Q: What does HSE06 give for Zr3AuZn2 (P4/mmm)?
A: The calculated E<sub>gap</sub> is 0.00 eV.

Q: What does rVV10 give for PdNb<sub>2</sub>S<sub>4</sub>Te<sub>2</sub> (C2/m)?
A: The atomic volume is 22.5 Å³/atom.

Q: What does PBEsol give for SrCaSb<sub>4</sub> (P-1) (biaxially strained by -1% in the (001) plane)?
A: The lowest optical phonon frequency at Γ (imaginary shown as negative) is 41.01 1/cm.

Q: What does revTPSS give for MgZrZn<sub>2</sub> (Fm-3m)?
A: The atomic volume is 16.8 Å³/atom.

Q: What does r2SCAN give for CrRu<sub>2</sub>Ga (Fm-3m) (remark: doubtful; without LO-TO splitting)?
A: The highest-frequency Γ mode without LO–TO splitting is 232 1/cm.

Q: What does r2SCAN+D3(BJ) give for CaClAt (P4/nmm)?
A: The atomic volume is 29.7 Å³/atom.

Task: estimate the RPA@r2SCAN result for Ta4Nb2Mo (Cmmm).
Answer: mixing enthalpy with respect to P6/mmm Ta<sub>4</sub>Nb<sub>3</sub> and P6/mmm Ta<sub>4</sub>Mo<sub>3</sub> -0.136 meV/atom

Task: estimate the OFR2 result for Zn4SeTe3 (R-3m).
Answer: DOS near E<sub>F</sub> (about ±0.2 eV) 0.419 states/eV per atom

Q: What does PBEsol give for YAgTe<sub>2</sub> (P-3m1) (remark: doubtful: the gap is so narrow that the bands may be inverted)?
A: The average electron effective mass is 0.33 m_e.

Q: What does r2SCAN+D3(BJ)-ATM give for Sr<sub>2</sub>HfO<sub>4</sub> (Pbam) (biaxially strained by -1.5% in the (001) plane)?
A: The strain energy per atom is 5.404 meV/atom and the average in-plane stress (σ<sub>xx</sub> + σ<sub>yy</sub>)/2 (tensile > 0) is -3.981 GPa.

Q: What does HSE06 give for Mo<sub>2</sub>Ge (P-31m) (remark: doubtful: it relaxed to a cell whose proportions differ from the given one's by over 8%)?
A: The E<sub>form</sub> is 0.45 eV/atom.

Q: What does HSE06 give for Hf<sub>5</sub>Zr<sub>3</sub>O<sub>4</sub> (Cm)?
A: The calculated E<sub>gap</sub> is 0.00 eV.

Task: estimate the r2SCAN result for Mg<sub>3</sub>Hf<sub>4</sub>Zr<sub>2</sub> (P-1) (P = 2 GPa).
Answer: lowest optical phonon frequency at Γ (imaginary shown as negative) 81.75 1/cm

Q: What does MACE-MPA-0 (machine-learned potential) give for NbMoN (P31m)?
A: The atomic volume is 13.0 Å³/atom.

Task: estimate the r2SCAN result for LaScS2 (P4/mmm).
Answer: DOS near E<sub>F</sub> (about ±0.2 eV) 0.655 states/eV per atom, Fermi velocity averaged over the Fermi surface 5.603 10⁵ m/s, isotropically averaged Drude plasma energy 5.553 eV, bare in-plane plasma frequency ω<sub>p</sub>,ab 5.543 eV, free-carrier plasma energy in the c direction 5.574 eV and ρ<sub>0λ</sub> averaged over transport directions 10.58 10⁻¹⁶ Ω m²

Task: estimate the HISS result for LaAlS<sub>2</sub> (Pmn2<sub>1</sub>).
Answer: Debye temperature from elastic constants 374.3 K

Task: estimate the PBEsol result for Mg2CdZn2O5 (R-3m) (+0.75% uniaxial strain along [1-100]).
Answer: lowest optical phonon frequency at Γ (imaginary shown as negative) 71.97 1/cm

Task: estimate the LDA result for TaNi<sub>6</sub>Sn (P4/mmm) (remark: doubtful: it includes the strain energy of another functional's geometry).
Answer: E<sub>form</sub> -0.32 eV/atom

Q: What does SevenNet-0 (machine-learned potential) give for Mg<sub>2</sub>Pd<sub>3</sub>Zn (P4/mmm) (remark: doubtful: it relaxed to a cell whose proportions differ from the given one's by over 8%)?
A: The E<sub>form</sub> is -0.70 eV/atom.

Task: estimate the BEEF-vdW result for NiSn (P2<sub>1</sub>3).
Answer: lowest optical phonon frequency at Γ (imaginary shown as negative) 61.97 1/cm

Task: estimate the r2SCAN+rVV10 result for V<sub>2</sub>Ni<sub>4</sub>Al<sub>3</sub>Ga<sub>3</sub> (I4/mmm).
Answer: atomic volume 12.4 Å³/atom

Q: What does HSE06 give for NaLiSeO<sub>4</sub> (F-43m)?
A: The D<sub>calc</sub> is 2.241 g/cm^3, the avg. NN distance r<sub>NN</sub> is 1.902 Å, the lattice parameter a is 8.002 Å and the mean bond length between the Na site and its 16 nearest neighbours is 3.369 Å.

Q: What does LDA give for RuRhAu<sub>2</sub> (I-4m2)?
A: The Debye temperature from elastic constants is 279.1 K.

Task: estimate the HSE06 result for TiSi<sub>2</sub>C<sub>3</sub> (P3m1) (with the lattice vectors of TaSi<sub>2</sub>C<sub>3</sub>) (remark: without LO-TO splitting).
Answer: highest-frequency Γ mode without LO–TO splitting 801 1/cm

Task: estimate the LDA result for TlGaSSe (C2/m) (remark: doubtful: it relaxed to a cell whose proportions differ from the given one's by over 8%).
Answer: atomic volume 22.8 Å³/atom

Task: estimate the r2SCAN result for Au<sub>2</sub>NiSn (P4/mmm).
Answer: E<sub>form</sub> 0.07 eV/atom

Task: estimate the PBEsol result for Zn<sub>6</sub>STe<sub>5</sub> (C222).
Answer: atomic volume 26.3 Å³/atom

Task: estimate the PET-OMat-S (machine-learned potential) result for PbGe<sub>3</sub>Si<sub>2</sub>N<sub>8</sub> (R3m).
Answer: Voigt–Reuss–Hill shear modulus 136.6 GPa, VRH Young's modulus 337.9 GPa, C<sub>11</sub> 443.4 GPa, C<sub>12</sub> 134.7 GPa, C<sub>13</sub> 67.95 GPa and C<sub>33</sub> 495.7 GPa

Task: estimate the HSE06 result for AgAlSe<sub>2</sub> (silver aluminum selenide) (P3m1) (biaxially strained by -0.5% in the (0001) plane).
Answer: calculated E<sub>gap</sub> 1.85 eV
Experimentally, unstrained AgAlSe2 (I-42d) has a band gap of 2.7 eV (powder, diffuse reflectance).

Task: estimate the CAM-B3LYP result for wurtzite boron phosphide (P6<sub>3</sub>mc) (uniaxially strained by -1.6% along [11-20]).
Answer: calculated E<sub>gap</sub> 4.58 eV
In the lab, unstrained BP (adamantine, F-43m) shows a band gap of 2.0 eV (300 K).

Task: estimate the PBEsol result for Hf<sub>2</sub>NbN (Cmmm).
Answer: E<sub>form</sub> -0.84 eV/atom

Q: What does r2SCAN give for Mg<sub>2</sub>Bi<sub>2</sub>S<sub>4</sub>IBr (Cm)?
A: The mean Br–neighbor distance (2 nearest neighbors) is 2.630 Å and the mean I–neighbor distance (2 nearest neighbors) is 2.883 Å.